Computed values

| Crystal | Symmetry | System | Method | Remark | Result | experiment |
|---|---|---|---|---|---|---|
| LiTlCa2O4 | I4/mmm | against: TiO2 | G₀W₀@r2SCAN | - | calculated G0W0 band gap 1.91 eV | - |
| Cu3Si2(01-12) surface | R-3m | - | DFT-r2SCAN | - | E_surf 0.96 J/m² | - |
| Nd2Ni2S | R-3m | - | DFT-r2SCAN | - | density 6.93 g cm⁻³; decomposition energy ΔEd (compound minus competing phases) -3 meV atom⁻¹; electronic density of states at the Fermi level N(EF) 0.48 per eV per atom | - |
| NaTaTe2(001) surface | P21/m | - | r2SCAN+rVV10 | - | E_surf 0.47 J/m² | - |
| Pr8V4O15(AsO4)4Se | P1 | - | DFT-HSE06 | 4f levels left out | calculated energy gap 3.51 eV | - |
| Cr9Si2O15(CH3)2(BO3) | P3 | - | r2SCAN+U+rVV10 | - | density 3.26 g cm⁻³; decomposition energy ΔEd (compound minus competing phases) 55 meV atom⁻¹ | - |
| SrLaCrGeO6 | F-43m | - | r2SCAN+rVV10 | - | highest magnetic moment on any atom 2.34 μ_B; magnetization 0.00 T; energetic preference for ferromagnetism over the lowest-lying alternative ordering -11 meV per magnetic atom | - |
| skutterudite Ge3Ir2S3 | - | - | derived from a search for surface states (r2SCAN) | may differ on a face or cut of like energy | semi-local surface gap normalised to the bulk value, Eg,surf/Eg,bulk 47 % | - |
| Ca7MgCd2O10 | Cm | - | derived from a search for surface states (r2SCAN) | may differ on a face or cut of like energy | semi-local surface gap normalised to the bulk value, Eg,surf/Eg,bulk 93 % | - |
| La32CTe23(112) surface | I-4 | - | r2SCAN+rVV10 | - | E_surf 0.91 J/m² | - |
| K3CaHP2O8 | C2/m | (11-1) surface | DFT-r2SCAN | - | E_surf 0.54 J/m² | - |
| MnVW4Se12 | Amm2 | - | r2SCAN+rVV10 | - | highest magnetic moment on any atom 2.36 μ_B; magnetization 0.02 T; unsigned degree of spin polarisation at EF 28 %; energetic preference for ferromagnetism over the lowest-lying alternative ordering 6 meV per magnetic atom | - |
| ReRu2Ir(021) surface | Cmcm | - | DFT-r2SCAN | - | workfunction 4.51 eV | - |
| Na12V4O15(O2) | P1 | - | DFT-r2SCAN | - | cell volume per atom 14.3 A^3/atom | - |
| NiFe2AsTe2 | Cmcm | (001) surface, slab: large | RPBE | - | O adsorption energy (RPBE) 1.87 eV; OH adsorption energy (RPBE) 1.28 eV; RPBE adsorption energy of O relative to that of OH 0.60 eV | - |
| Ba3Sc4O9 | R-3m | - | r2SCAN+rVV10 | - | bulk elastic modulus 135 GPa | - |
| PtMo12S24(0001) surface | P3m1 | - | r2SCAN+rVV10 | - | E_surf 0.19 J/m² | - |
| PtBe(101) surface | P4/mmm | - | DFT-r2SCAN | - | workfunction 5.43 eV | - |
| Ca2Hf2ZrC3O2 | I4/mmm | - | DFT-r2SCAN | - | shear modulus μ 133 GPa; modulus of elasticity in tension 319 GPa | - |
| Ca3SbN(10-12) surface | P63/mmc | - | DFT-r2SCAN | may be polar | E_surf 1.14 J/m² | - |
| orthorhombic LaInO3 | Pnma | - | DFT-r2SCAN | - | shear modulus μ 63 GPa; modulus of elasticity in tension 167 GPa | - |
| CdBe4Te5 | I-4 | - | DFT-r2SCAN | - | bulk elastic modulus 54 GPa | - |
| NiPt3Si4(210) surface | Pmn21 | nonmagnetic calculation | DFT-r2SCAN | - | workfunction 4.95 eV | - |
| Ni4IrCu9Ga2 | Cmmm | - | r2SCAN+rVV10 | - | shear modulus μ 70 GPa; modulus of elasticity in tension 188 GPa | - |
| mercury indium sulfide | Fd-3m | - | r2SCAN+rVV10 | - | calculated energy gap 0.98 eV | band gap 1.64 eV (300 K, optical transmission) |
| PdAuPbP2(112) surface | Cmcm | slab: large | DFT-r2SCAN | - | E_ads(H) from r2SCAN -0.62 eV; r²SCAN adsorption energy of CO -0.46 eV; r2SCAN adsorption energy of H relative to that of CO -0.17 eV | - |
| Ni(HNO3)(NO3)2 | Pc | - | r2SCAN+U+rVV10 | - | calculated energy gap 3.49 eV | - |
| HgScInSnS6 | P2/c | - | r2SCAN+rVV10 | - | formation energy from the elements -0.93 eV atom⁻¹ | - |
| Sc2Hf8Sn2N9 | R-3m | - | DFT-r2SCAN | - | formation energy from the elements -1.71 eV atom⁻¹ | - |
| Ni3Ga3Bi | P-3m1 | - | DFT-r2SCAN | - | bulk elastic modulus 66 GPa | - |
| Li2FeAlO4 | I-4 | - | r2SCAN+U | - | net spin moment 0.00 μ_B/atom | - |
| LaNi2Ir3 | Cm | - | DFT-r2SCAN | the magnetic order is undecided | highest magnetic moment on any atom 0.37 μ_B; magnetization 0.12 T; unsigned degree of spin polarisation at EF 18 %; energetic preference for ferromagnetism over the lowest-lying alternative ordering 1 meV per magnetic atom | - |